formula  symmetry  method  remark  E$_{form}$ [eV atom⁻¹]  lab value
Mn$_6$CuAlC$_2$  P4/mmm  r2SCAN  doubtful  -0.1  -
half-Heusler LiInSn  -  PET-MAD-S 1.6 (machine-learned potential)  -  -0.3  -
GaAl2Sb2As  P3m1  PBEsol+D3(BJ)  doubtful: it includes the strain energy of another functional's geometry  -0.1  -
GeSe2  P42/nmc  r2SCAN+rVV10  doubtful: it includes the strain energy of another functional's geometry  -0.3  GeSe2 (P21/c): formation enthalpy -102 kJ/mol (by combustion calorimetry in fluorine)
HfTiTa$_2$O$_8$  C222  vdW-DF-cx  doubtful: it includes the strain energy of another functional's geometry  -3.1  -
InYN2  R3m  BLYP  -  -0.7  -
ScGa$_3$Al$_4$N$_8$  Pm  PET-MAD-S 1.6 (machine-learned potential)  -  -1.3  -
Ta$_3$PdSi$_4$  Pm  PBEsol  -  -0.4  -
corundum-type In2O3  R-3c  r2SCAN  doubtful: it includes the strain energy of another functional's geometry  -1.9  formation enthalpy -925.92 kJ/mol (α, 298 K)
B$_3$N$_2$P  C2/m  r2SCAN+rVV10  doubtful: it includes the strain energy of another functional's geometry  -0.6  -
YSc$_2$N$_3$  Immm  PBE  -  -1.8  -
Sr2HfNbO6  P4/mmm  RPBE  doubtful: it includes the strain energy of another functional's geometry  -2.9  -